{"compound": "perovskite neodymium scandium oxide", "system": "at the r²SCAN equilibrium geometry", "method": "r²SCAN0", "remark": "4f levels left out", "calculated lowest direct bandgap [eV]": 7.30, "expt.": "NdScO3 (Pnma): band gap = 5.52 eV (film, ellipsometry)"}
{"compound": "α-Ti", "space_group": "P63/mmc", "method": "B3LYP", "shear modulus of a randomly oriented polycrystal [GPa]": 70.5, "E_iso [GPa]": 177, "polycrystalline Poisson's ratio ν": 0.257, "elastic stiffness c11 [GPa]": 217, "elastic stiffness c12 [GPa]": 70.0, "elastic stiffness c13 [GPa]": 77.5, "expt.": "shear modulus = 44.8 GPa (polycrystal, 298 K), Young's modulus = 116 GPa (ultrasonic pulse-echo), Poisson's ratio = 0.34 (>99% purity), C11 = 162.4 GPa (single crystal), C12 = 92 GPa (hcp, single crystal, 298 K), C13 = 69 GPa (hcp alpha, single crystal, ultrasonic)"}
{"compound": "Ce7Ni3", "space_group": "P6_3mc", "method": "rVV10", "net spin moment [μB per atom]": 0.19}
{"compound": "KSb5S8", "space_group": "Pc", "method": "rev-vdW-DF2", "calculated E_gap [eV]": 1.41, "expt.": "optical gap = 1.82 eV (crystalline)"}
{"compound": "LaVI5O16", "space_group": "P21/c", "method": "DFT (PBE)", "a [Å]": 7.653, "b lattice parameter [Å]": 18.397, "unit cell dimension c [Å]": 12.819, "angle β between lattice vectors a and c [°]": 124.30}
{"compound": "chalcopyrite CuAlSe2", "space_group": "I-42d", "method": "r²SCAN0", "calculated lowest direct bandgap [eV]": 3.36, "expt.": "band gap = 2.67 eV (direct)"}
{"compound": "Mn5Si3O12", "space_group": "Ia-3d", "method": "BEEF-vdW", "Mn spin magnetic moment m_s [μ_B]": 4.36}
{"compound": "C11b moly disilicide", "method": "PET-OMATPES (a learned potential that was trained on r²SCAN), at its own relaxed structure and not DFT's", "mean atomic volume [Å3/atom]": 13.4, "expt.": "volume = 13.42 Å³/atom (diffraction)"}
{"compound": "trirutile cobalt(II) tantalate", "method": "r²SCANh", "a [Å]": 4.735, "unit cell dimension c [Å]": 9.129, "expt.": "a = 4.738, c = 9.176 Å (295 K, neutron powder diffraction)"}
{"compound": "LiCuVO4", "space_group": "Imma", "method": "PBE+D3", "a [Å]": 5.656, "b lattice parameter [Å]": 5.749, "unit cell dimension c [Å]": 8.792, "expt.": "a = 5.648, b = 5.786, c = 8.694 Å (single crystal, 1.6 K, single-crystal neutron diffraction, on the paper's own axes)"}
{"compound": "dipotassium tetraborate (K2B4O7)", "space_group": "P-1", "method": "optB88-vdW", "E_f [eV atom⁻¹]": -2.59, "expt.": "K2B4O7 (phase not stated): formation enthalpy = -796.9 kcal/mol (polycrystal, 298 K, solution calorimetry)"}
{"compound": "gillespite I (BaFeSi4O10)", "method": "LAK", "shear modulus of a randomly oriented polycrystal [GPa]": 30.3, "E_iso [GPa]": 82.0, "polycrystalline Poisson's ratio ν": 0.351, "elastic stiffness c11 [GPa]": 178, "elastic stiffness c12 [GPa]": 97.9, "elastic stiffness c13 [GPa]": 61.5}